LaYO₃ (lanthanum yttriate) (C2/m) by mBJ -> electron effective mass m* 3.25 m_e
hcp palladium (P6₃/mmc) by GFN1-xTB (tight binding) (remark: without LO-TO splitting) -> highest Γ-point phonon frequency 182 1/cm
In₂NP (P3m1) by SevenNet-0 (machine-learned potential) -> volume per atom 21 Å³ per atom
ordered In₀.₅Al₀.₅P₀.₂₅As₀.₇₅ (Pmm2), keeping the In₂Al₂PSb₃ lattice by PBEsol (remark: doubtful) -> modulus of rigidity (Hill average) 27.19 GPa, Hill-averaged Young's modulus 61.29 GPa, polycrystalline Poisson's ratio ν (Hill average) 0.127, polycrystalline longitudinal elastic wave velocity vl 4.080 km s⁻¹, polycrystalline shear wave velocity 2.667 km s⁻¹, ΘD (elastic) 282.3 K
TiSiO₄ (titanium orthosilicate) (I4₁md), at 3 gigapascals by PBEsol -> calculated direct gap Eg,dir 1.518 eV
ordered In₀.₅Ga₀.₅P (R3̄m) by CHGNet 0.3.0 (machine-learned potential) (remark: without LO-TO splitting) -> highest Γ-point phonon frequency 212 1/cm [experiment: In0.5Ga0.5P (alloy, F-43m): highest zone-centre phonon 372 cm⁻¹ (infrared transmission)]
TaNbW2 (Pmmm) by PET-MAD-S 1.6 (machine-learned potential) -> E_f -0.1 eV per atom
8H-carborundum (P6₃mc), under biaxial strain of +2% in the (0001) plane, other dimensions fixed by PET-OMAD-S (machine-learned potential) -> energy difference ΔE with respect to the unstrained lattice 14.34 meV atom⁻¹, average in-plane stress (tensile positive) 10.64 GPa
ordered Zn₀.₅Cd₀.₅Se₀.₅Te₀.₅ (Pmm2), -2% axial strain in the [010] direction by PBE+D3(BJ) -> calculated direct gap Eg,dir 0.634 eV
ZnSiN₂ (zinc silicon nitride) (P3m1), -1.6% axial strain in the [11̄00] direction by HSE06@PBE -> calculated band gap 2.2 eV
ordered Ba₀.₈Ca₀.₂ZrO₃ (Cmmm) by r²SCAN -> volume per atom 15 Å³ per atom
Zr₃TaC₄ (Pm3̄m) by PW91 -> DOS near EF (about ±0.2 eV) 0.204 states/eV per atom
TiPtSi (Pnma) by PBEsol -> distance from silicon to the furthest atom in its first coordination sphere 2.754 Å
CsNiCl₃ (caesium nickel chloride) (P6₃/mmc) by LDA -> maximum local spin moment 1.400 μB [experiment: ordered moment 1.05 μB (for Ni, extrapolated to 0 K)]
luzonite-type In₀.₇₅Ga₀.₂₅As (P4̄3m) by HSE06 -> calculated band gap 0.6 eV [experiment: In0.75Ga0.25As (alloy, F-43m): band gap 0.57 eV (12 K, band-to-band photoluminescence peak)]
Mg₂ZnO₃ (I4/mmm), under biaxial strain of +1.6% in the (001) plane, other dimensions fixed by PBEsol (remark: without LO-TO splitting) -> highest Γ-point phonon frequency 549 1/cm
rock-salt scandium(III) nitride, (001) biaxial strain, ε = -3% by r²SCAN (remark: without LO-TO splitting) -> highest Γ-point phonon frequency 399 1/cm [experiment: ScN (Fm-3m): highest zone-centre phonon 340.7 cm⁻¹ (film, spectroscopic ellipsometry)]
GaAs (gallium monoarsenide) (P6₃/mmc) by LDA (VWN) (remark: doubtful: it includes the strain energy of another functional's geometry) -> energy difference ΔE with respect to the zincblende phase 297.9 meV atom⁻¹
ordered In₀.₃₇₅Al₀.₆₂₅ (P2/m) by PBEsol (remark: doubtful: the cells may differ in a second way, such as a distortion that only some of them made, so their differences needn't come from the stated change) -> DOS near EF (about ±0.2 eV) 0.393 states/eV per atom
NbRuSb (F4̄3m), keeping the NbCoSb lattice by PBE -> lowest optical phonon frequency at Γ (imaginary shown as negative) 221.7 1/cm
ZrGeSi₂O₈ (P2/m), (100) biaxial strain, ε = -1% by PBE -> electron effective mass m* 0.71 m_e
ordered PbSr₀.₅Ca₀.₅Ti₂O₆ (I4/mmm) by LDA (remark: without LO-TO splitting) -> highest Γ-point phonon frequency 854 1/cm
EuYPt (Pnma) by PBE+U -> E_f -0.8 eV per atom
ordered Ta₁.₅Nb₀.₅O₅ (Pm), +0.5% axial strain in the [001] direction by PBE -> energy difference ΔE with respect to the unstrained lattice 0.204 meV atom⁻¹, uniaxial stress (+ tensile, − compressive) 1.149 GPa
GeSb₂Se₄ (I4̄m2) by PBEsol -> cell parameter a 5.641 Å, unit-cell edge length c 11.13 Å, theoretical density 5.928 g/cm^3, mean nearest-neighbour (NN) spacing 2.787 Å
Ge₂ZnO₃ (P4mm), keeping the Sn₂ZnO₃ lattice by LDA -> direction-averaged hole mass mh (harmonic mean) 0.824 m_e
Tl3CeF6 (Fm-3m), at 2 GPa by PBEsol (remark: doubtful) -> DOS near EF (about ±0.2 eV) 0.470 states/eV per atom, spin polarisation near the Fermi level 61.40 %
ordered Sr₀.₅Ca₀.₅NbO₃ (P4/mmm) by LDA -> DOS near EF (about ±0.2 eV) 0.236 states/eV per atom
hexagonal close-packed elemental thallium, (0001) biaxial strain, ε = +0.5% by PET-OMAD-S (machine-learned potential) -> energy difference ΔE with respect to the unstrained lattice 0.195 meV atom⁻¹, average in-plane stress (tensile positive) 0.216 GPa
In2GaAl3Sb6 (P3m1) by PET-OMat-S (machine-learned potential) -> elastic stiffness constant C44 19.65 GPa, polycrystalline Poisson's ratio ν (Hill average) 0.273, HV (empirical estimate) 3.513 GPa, polycrystalline longitudinal elastic wave velocity vl 3.955 km s⁻¹, polycrystalline shear wave velocity 2.209 km s⁻¹, ΘD (elastic) 230.0 K
wurtzite GaN (P63mc) by HSEsol -> calculated band gap 2.9 eV [experiment: band gap 3.39 eV (300 K)]
AgIn₄ (I4/mmm) by PBE -> elastic stiffness constant C33 48.72 GPa, elastic stiffness constant C44 4.29 GPa